DFT results

Calculations on B2 CoSc with DFT (r2SCAN) yield a G-modulus of 66 GPa and a Young's modulus E of 163 GPa.
Calculations on tetragonal AsCsMg (P4/nmm) with DFT (r2SCAN) yield a formation energy of -0.83 eV atom⁻¹.
With r²SCAN+U, we obtain for SrCoO2 (I-42d) a largest altermagnetic band splitting of 0.09 eV and an energy by which the lowest altermagnetic ordering is favored over its best non-AM competitor of 2.3 meV per magnetic atom.
With DFT (PBE), we obtain for hexagonal AlHf<sub>2</sub>V<sub>3</sub> (P6<sub>3</sub>/mmc) a crystal density of 8.87 g/cc, a decomposition energy (negative if stable) of 15 meV atom⁻¹, a cohesive energy of 5.54 eV atom⁻¹ and a density of states at the Fermi level of 1.40 per eV per atom.
With DFT (r2SCAN), we obtain for orthorhombic B<sub>7</sub>HfTa<sub>2</sub> (Pmmm) (non-spin-polarized) a volume of 9.3 Å^3/atom.
Calculations on Fe3O2F5 (C2221) with r²SCAN+U yield a maximum magnetic moment on an individual atom of 4.05 μ_B and an energy advantage of parallel spin alignment over the best alternative arrangement of -166.2 meV per magnetic atom.
Calculations on rhombohedral B<sub>3</sub>Co<sub>6</sub>Pr (R32) with DFT (PBE) yield a crystal density of 7.95 g/cc, a decomposition energy (negative if stable) of 225 meV atom⁻¹ and a density of states at the Fermi level of 0.83 per eV per atom.
With hybrid DFT (HSE06), we obtain for monoclinic CdCl<sub>2</sub>ITl (C2/c) a computed bandgap energy of 2.35 eV.
With r²SCAN+rVV10, we obtain for antifluorite Cu<sub>2</sub>S a volume of 13.9 Å^3/atom. Experiment gives Cu2S (P43212) a volume of 15.02 Å³/atom (diffraction).
With DD-r²SCANH with spin-orbit coupling, we obtain for trigonal CdMg<sub>5</sub>S<sub>6</sub> (P31m) a smallest vertical gap relative to the band gap E<sub>g</sub>, both from DD-r2SCANH of 0.00 eV.
With r²SCAN+rVV10, we obtain for tetragonal Bi<sub>2</sub>ClEuO<sub>4</sub> (P4/mmm) a maximum magnetic moment on an individual atom of 5.99 μ_B, a J<sub>s</sub> of 0.00 T and an energy advantage of parallel spin alignment over the best alternative arrangement of -3 meV per magnetic atom.
With DFT (r2SCAN), we obtain for La2In (P63/mmc) a G-modulus of 16 GPa and a Young's modulus E of 43 GPa.
With rev-vdW-DF2, we obtain for Ge3TeCl4 (C2) a net magnetic moment μ of 0.00 μ_B/atom.
Calculations on alpha-AlLiO<sub>2</sub> (R-3m) with derived from r²SCAN and from diffusion Monte Carlo on cohesion (with LDA's fixed nodes) yield a cohesive energy per unit volume from diffusion Monte Carlo of 0.710 eV/Å³.
With DFT (r2SCAN), we obtain for hexagonal Bi<sub>4</sub>CsPd<sub>3</sub>Sb (P6mm) (non-spin-polarized) a volume of 30.7 Å^3/atom.
With DFT (r2SCAN), we obtain for Sr3OsO6 (P21/c) a current spin polarization P (maximized over direction) of 0.0 %, a largest altermagnetic band splitting of 0.00 eV, an average AM spin splitting of 0.000 eV and an energy by which the lowest altermagnetic ordering is favored over its best non-AM competitor of -27.5 meV per magnetic atom.